{"compound": "hexagonal Pa5Sb4", "space_group": "P6_3/mcm", "method": "r2SCAN+rVV10", "density [g/cm³]": 11.88, "energy above competing phases [meV/atom]": -38, "cohesive energy [eV/atom]": 5.64, "states at Fermi level [per eV per atom]": 1.09}
{"compound": "monoclinic copper gallium sulfide", "space_group": "Cm", "method": "HSE06", "net moment [μB/atom]": 0.00}
{"compound": "orthorhombic ZrPtP", "space_group": "Pnma", "system": "wavelength: 633, thickness: 10", "method": "PBEsol, for the best-conducting or the mean polarisation", "energy of the lowest plasmon for the best-conducting or the mean polarisation [eV]": 21.06}
{"compound": "monoclinic trifluoramine oxide", "space_group": "Cc", "method": "BSE on r2SCAN", "linear dichroism of the F K edge [Mb]": 10.123, "depth of the F K edge's first peak under the conduction band by the Bethe-Salpeter equation [eV]": 7.2}
{"compound": "MnMoN2", "space_group": "R3m", "method": "r2SCAN, averaged at 300 K", "mean hole mass [mₑ]": 1.22}
{"compound": "ilmenite-type nickel titanate", "method": "r2SCAN+U", "net moment [μB/atom]": 0.00, "observed": "saturation moment per atom = 0.446 μB (in a saturating field, 1.5 K, pulsed-field magnetisation)"}
{"compound": "tetragonal DyAu2Al2", "space_group": "P4/nmm", "method": "r²SCAN", "density [g/cm³]": 10.48, "energy above competing phases [meV/atom]": -26, "states at Fermi level [per eV per atom]": 0.42}
{"compound": "trigonal Rb2NaY(BO3)2", "space_group": "P-3m1", "method": "HSE06", "static permittivity": 8.5}
{"compound": "Al2O2Se", "space_group": "Cmc21", "method": "r2SCAN+rVV10", "energy of formation [eV/atom]": -2.48}
{"compound": "orthorhombic Ta2Co2NiGe", "space_group": "Cmcm", "method": "r²SCAN", "largest atomic moment [μB]": 0.84, "magnetisation [T]": 0.00, "size of the spin polarisation at Fermi level [%]": 0.0, "lead of parallel spins over the best other order [meV per magnetic atom]": -4.9}
{"compound": "filled beta-cristobalite-type CsTaN2", "space_group": "Fd-3m", "method": "HSE06", "calculated least direct gap [eV]": 3.15, "observed": "band gap = 2.2 eV (powder, diffuse reflectance)"}
{"compound": "orthorhombic Y3B4F2", "space_group": "Immm", "method": "r²SCAN", "volume [Å³/atom]": 13.1}
{"compound": "La2Al2I", "space_group": "P63/mmc", "method": "PBEsol", "phonon-limited resistivity at 300 K along the best direction [μΩ cm]": 23.65, "ratio of the highest to the lowest resistivity by direction": 4.71, "phonon-limited resistivity at 77 K by Ziman's formula [μΩ cm]": 5.90, "rise of the phonon-limited resistivity with temperature at 300 K [% per K]": 0.35, "Drude lifetime of the electrons at 300 K [fs]": 19.1, "plasma energy in PBEsol [eV]": 2.83}
{"compound": "monoclinic Ba5O4(O2)", "space_group": "Cm", "method": "r2SCAN, of the electrons alone, at long wavelengths", "refractive index": 1.956, "birefringence": 0.051}
{"compound": "trigonal cesium hexafluorotitanate", "space_group": "P-3m1", "method": "r²SCAN", "energy of formation [eV/atom]": -3.55}
{"compound": "rhombohedral MnGe3Te4", "space_group": "R3m", "method": "HSE06", "calculated least direct gap [eV]": 0.81}
{"compound": "zinc-blende ZnS", "system": "temperature: 300, bands: hse06, carriers: holes, doping: 19", "method": "r2SCAN's bands fitted to HSE06's (with spin-orbit coupling)", "band gap of the bands used, in HSE06 with spin-orbit coupling [eV]": 3.26}
{"compound": "orthorhombic PdAu2O4", "space_group": "Cmmm", "method": "r²SCAN", "volume [Å³/atom]": 14.9}
{"compound": "rhombohedral Zr4HCl4", "space_group": "R3m", "method": "r2SCAN+rVV10", "volume [Å³/atom]": 20.2}
{"compound": "tetragonal KRu2As2", "space_group": "I4/mmm", "method": "PBEsol with the coupling to phonons", "Sommerfeld coefficient γ [mJ/(mol K²)]": 7.29}
{"compound": "hexagonal CsBeBr3", "space_group": "P6_3/mmc", "method": "r2SCAN+rVV10", "volume [Å³/atom]": 32.5}
{"compound": "tetragonal MgRh4Al3", "space_group": "P4/mmm", "method": "r²SCAN", "phonon-limited resistivity at 300 K along the best direction in r2SCAN [μΩ cm]": 2.70, "ratio of the highest to the lowest resistivity by direction in r2SCAN": 1.05, "phonon-limited resistivity at 77 K by Ziman's formula in r2SCAN [μΩ cm]": 0.30, "rise of the phonon-limited resistivity with temperature at 300 K in r2SCAN [% per K]": 0.397, "Drude lifetime of the electrons at 300 K in r2SCAN [fs]": 72.0, "plasma energy in r2SCAN [eV]": 4.98}
{"compound": "tetragonal BaMgBi2", "space_group": "I4/mmm", "method": "LDA", "energy of formation [eV/atom]": -0.72}
{"compound": "Si(OH)2F2", "space_group": "Pbca", "method": "HSE06", "calculated least direct gap [eV]": 8.40}
{"compound": "tetragonal Rh2Be", "space_group": "I4/mmm", "method": "r²SCAN", "resistivity at 300 K of a square wire 8 nm wide in r2SCAN [μΩ cm]": 17.8}
{"compound": "CdGa2Te4", "space_group": "P-42m", "method": "r2SCAN+rVV10", "net moment [μB/atom]": 0.00}
{"compound": "vacancy-ordered double perovskite cesium hafnium chloride", "method": "r²SCAN", "electronic permittivity by r2SCAN": 2.88}
{"compound": "BaNbSbO6", "space_group": "Pc", "method": "r²SCAN", "volume [Å³/atom]": 13.8}
{"compound": "K3Si3B2O10Cl", "space_group": "C2", "system": "gap: G0W0", "method": "the Bethe-Salpeter equation (on r2SCAN's bands, from G0W0's gap)", "calculated photon energy of the first bright exciton (counted from G0W0's gap) [eV]": 7.46}
{"compound": "orthorhombic Cs2Te3", "space_group": "Cmc2_1", "method": "at 0 K, r2SCAN", "largest clamped Pockels coefficient r [pm/V]": 55.69, "clamped n³r in the best direction [pm/V]": 1174.5, "largest clamped n³r over the permittivity along the field [pm/V]": 111.02}
{"compound": "tetragonal CsCuF4", "space_group": "I4/mcm", "method": "r2SCAN+rVV10", "net moment [μB/atom]": 0.00}
{"compound": "tetragonal Y2MgGe2", "space_group": "P4/mbm", "system": "wavelength: 633, thickness: 10", "method": "PBE", "least plasma energy over polarisations [eV]": 2.38, "reflectance at 633 nm [%]": 52, "plasmonic quality −ε1/ε2 at 633 nm": 0.00, "lightness L*": 76, "redness a*": 1, "yellowness b*": 1}